| Crystal | Symmetry | System | Theory | Remark | Result | measured |
|---|---|---|---|---|---|---|
| Ta3Pb | #121 | - | HSEsol | - | electronic density of states near the Fermi level (within about 0.4 eV) 0.410 states/eV per atom | - |
| TiAgGa | #194 | - | SevenNet-0 (machine-learned potential) | - | cell volume per atom 17 Å³ per atom | - |
| cubic Laves phase CaPd2 | - | - | PBEsol | - | theoretical band gap 0.0 eV | - |
| C50H56F4N4O2 | #2 | - | HSE06+D3(BJ) | doubtful: the cell isn't fully relaxed | electron effective mass 1.95 m₀ | - |
| Eu2PtCuAl4 | #38 | - | HSE06 | - | cell volume per atom 21 Å³ per atom | - |
| Zn2Cd2S2SeTe | Ama2 | - | PBE0 | - | theoretical band gap 1.8 eV | - |
| silicon carbide (SiC) | #156 | under biaxial strain of +2% in the (11-20) plane, other dimensions fixed | MGGAC | - | reciprocal of the direction-averaged inverse hole effective mass 0.599 m₀ | SiC (6H, P63mc): hole mass 1 m_e (p-type, Hall measurements) |
| TaPt | #221 | - | WC | without LO-TO splitting | ω_max(Γ) 34 cm-1 | - |
| RbCd2Zn2As3 | #115 | - | r2SCAN | - | reciprocal of the direction-averaged inverse hole effective mass 0.479 m₀ | - |
| HfTaGe | #129 | - | LDA | - | electronic density of states near the Fermi level (within about 0.2 eV) 0.355 states/eV per atom | - |
| calcium tetraborate (CaB4O7) | #63 | - | SevenNet-0 (machine-learned potential) | without LO-TO splitting | ω_max(Γ) 1179 cm-1 | - |
| chromium disilicide (CrSi2) | #123 | - | MACE-MPA-0 (machine-learned potential) | not the ground state | G_H 46.48 GPa; Young's modulus (Voigt–Reuss–Hill average) 123.8 GPa; elastic stiffness coefficient c11 128.2 GPa; elastic stiffness coefficient c12 96.73 GPa; elastic stiffness coefficient c13 118.8 GPa; elastic stiffness coefficient c33 276.1 GPa | CrSi2 (P6222): shear modulus 147 GPa, Young's modulus 347 GPa |
| BaTiSe3 | P4mm | - | HSE06 | - | theoretical band gap 0.0 eV | BaTiSe3 (P31c): band gap 0.2 eV (lowest absorption edge in polarised infrared transmission) |
| Cd6S5Te | #146 | -0.5% strain applied along the [1-100] axis | Stillinger-Weber (force field) | - | energy difference ΔE with respect to the unstrained lattice 0.204 meV atom⁻¹; σ (uniaxial, tension positive) -0.469 GPa | - |
| Cd3ZnSe4 | R3m | - | DD-PBE0 | - | theoretical smallest direct gap 1.534 eV | - |
| Sr2FeTaO6 | P4/mmm | +1% biaxial strain in the (001) plane | vdW-DF-cx | - | electronic density of states near the Fermi level (within about 0.2 eV) 0.286 states/eV per atom; spin polarisation in the vicinity of the Fermi level -43.73 %; highest spin moment of any atom 3.170 μ_B; energy difference ΔE with respect to the unstrained lattice 3.015 meV atom⁻¹; mean in-plane stress (negative in compression) 3.720 GPa | - |